SrAuSn2Si [I4mm] by PET-OMat-S (machine-learned potential) (remark: without LO-TO splitting) → maximum zone-center phonon frequency (no LO-TO splitting) 326 cm-1
ordered AlP$_{0.2}$Sb$_{0.8}$ [R3m] by DFT (r2SCAN) (remark: without LO-TO splitting) → maximum zone-center phonon frequency (no LO-TO splitting) 424 cm-1
ZrS$_{3}$ [P2$_{1}$/m], -1.5% uniaxial strain along [010] by GFN1-xTB (tight binding) (remark: doubtful: it relaxed to a cell whose proportions differ from the given one's by over 8%; without LO-TO splitting) → maximum zone-center phonon frequency (no LO-TO splitting) 481 cm-1; vs measured: unstrained ZrS3 (P21/m): highest zone-centre phonon = 529 cm⁻¹ (298 K, Ag mode, Raman)
LiScAuAl [F-43m] by hybrid DFT (HSE06) (remark: without LO-TO splitting) → maximum zone-center phonon frequency (no LO-TO splitting) 380 cm-1
S [Cmme] by rVV10 (remark: doubtful: it relaxed to a cell whose proportions differ from the given one's by over 8%; without LO-TO splitting) → maximum zone-center phonon frequency (no LO-TO splitting) 698 cm-1; vs measured: S (orthorhombic S8, Fddd): highest zone-centre phonon = 470 cm⁻¹ (powder, Raman)
In$_{4}$BSb$_{5}$ [Imm2] by DFT (r2SCAN) (remark: without LO-TO splitting) → maximum zone-center phonon frequency (no LO-TO splitting) 523 cm-1
Ga3P2As [Pmm2] by DFT-PBEsol (remark: without LO-TO splitting) → maximum zone-center phonon frequency (no LO-TO splitting) 374 cm-1
CsPbCl$_{3}$ [Pm$\bar{3}$m], on the lattice of CsYbCl3 by DFT-PBEsol (remark: doubtful; without LO-TO splitting) → maximum zone-center phonon frequency (no LO-TO splitting) 252 cm-1
MoPt$_{2}$ [Immm], -1.5% uniaxial strain along [100], other dimensions held by DFT-PBEsol (remark: without LO-TO splitting) → maximum zone-center phonon frequency (no LO-TO splitting) 194 cm-1
WNbS$_{2}$Se$_{2}$ [R3m] by rVV10 (remark: without LO-TO splitting) → maximum zone-center phonon frequency (no LO-TO splitting) 385 cm-1
Cs$_{2}$AgAuTe$_{2}$ [P$\bar{6}$m2], +1% uniaxial strain along [0001], other dimensions held by DFT (r2SCAN) (remark: without LO-TO splitting) → maximum zone-center phonon frequency (no LO-TO splitting) 134 cm-1
GaAl$_{2}$Bi$_{3}$ [Imm2] by DFT (r2SCAN) (remark: without LO-TO splitting) → maximum zone-center phonon frequency (no LO-TO splitting) 284 cm-1
hcp Ti, +1.2% biaxial strain in the (10-10) plane by hybrid DFT (HSE06) (remark: without LO-TO splitting) → maximum zone-center phonon frequency (no LO-TO splitting) 179 cm-1
In$_{3}$BP$_{4}$ [Pmm2] by PET-OMAD-S (machine-learned potential) (remark: without LO-TO splitting) → maximum zone-center phonon frequency (no LO-TO splitting) 648 cm-1
SbInSe$_{2}$Te [Cm], on the lattice of SbGaSe2Te by rVV10 (remark: without LO-TO splitting) → maximum zone-center phonon frequency (no LO-TO splitting) 196 cm-1
BaNi2Ga2 [I4/mmm] by SevenNet-0 (machine-learned potential) (remark: without LO-TO splitting) → maximum zone-center phonon frequency (no LO-TO splitting) 160 cm-1
Ga$_{2}$PN [P4/mmm] by PET-OMAD-S (machine-learned potential) (remark: without LO-TO splitting) → maximum zone-center phonon frequency (no LO-TO splitting) 403 cm-1
CV2 [P-3m1], +5.4% shear strain between [0001] and [1-100] by GFN1-xTB (tight binding) (remark: without LO-TO splitting) → maximum zone-center phonon frequency (no LO-TO splitting) 431 cm-1
Pb2VO4 [I4/mmm] by PET-OMat-S (machine-learned potential) (remark: without LO-TO splitting) → maximum zone-center phonon frequency (no LO-TO splitting) 535 cm-1
MgLaAg$_{2}$Al [I$\bar{4}$m2] by DFT (r2SCAN) (remark: without LO-TO splitting) → maximum zone-center phonon frequency (no LO-TO splitting) 259 cm-1
Sr$_{2}$PtCu [R3m], on the lattice of Sr2NiCu by MACE-MPA-0 (machine-learned potential) (remark: without LO-TO splitting) → maximum zone-center phonon frequency (no LO-TO splitting) 213 cm-1
ordered Zr$_{0.5}$Ti$_{0.5}$Si [Amm2] by hybrid DFT (HSE06) (remark: without LO-TO splitting) → maximum zone-center phonon frequency (no LO-TO splitting) 440 cm-1
Zr$_{6}$PtSb$_{2}$ [P$\bar{6}$2m], +2.4% biaxial strain in the (11-20) plane by DFT-PBEsol (remark: without LO-TO splitting) → maximum zone-center phonon frequency (no LO-TO splitting) 220 cm-1
ordered GaAs$_{0.5}$Sb$_{0.5}$ [Cm], +3% uniaxial strain along [100], other dimensions held by PET-OMat-S (machine-learned potential) (remark: without LO-TO splitting) → maximum zone-center phonon frequency (no LO-TO splitting) 229 cm-1